Simulation summary

- trigonal ordered W₀.₅Mo₀.₅S₁.₅Se₀.₅ [P3m1]: GLLB-SC calculated smallest direct gap 1.949 eV
- rhombohedral ordered In₀.₅Ga₀.₅P₀.₅As₀.₅ [R3m]: RPBE calculated smallest direct gap 0.292 eV
- wurtzite ZnTe [P63mc]: DFT-r2SCAN calculated smallest direct gap 1.667 eV [experimental value: ZnTe (P63mc): band gap 2.3 eV (nanostructure, micro-photoluminescence of single nanowires at room temperature)]
- GeSb2Te4, sheet: GLLB-SC calculated smallest direct gap 1.308 eV
- monoclinic ordered Mg₀.₅Cd₀.₅PbO₂ [Pm], strained +5.4% in shear between [001] and [010]: DFT-PBEsol calculated smallest direct gap 2.039 eV
- tetragonal ordered Si₀.₅Ge₀.₂₅Sn₀.₂₅ [P-4m2]: DFT-PBE (remark: doubtful: the gap is so narrow that the bands may be crossed or inverted) calculated smallest direct gap 0.181 eV
- Cs2ScTlCl6 [Fm-3m], +1.6% biaxial strain in the (001) plane: DFT-HSE06 calculated smallest direct gap 4.674 eV
- SiC [P3m1], +2.4% biaxial strain in the (10-10) plane, other dimensions held: GW (G0W0@PBEsol) calculated smallest direct gap 3.719 eV [experimental value: unstrained SiC (3C, F-43m): smallest direct gap 6.0 eV (298 K)]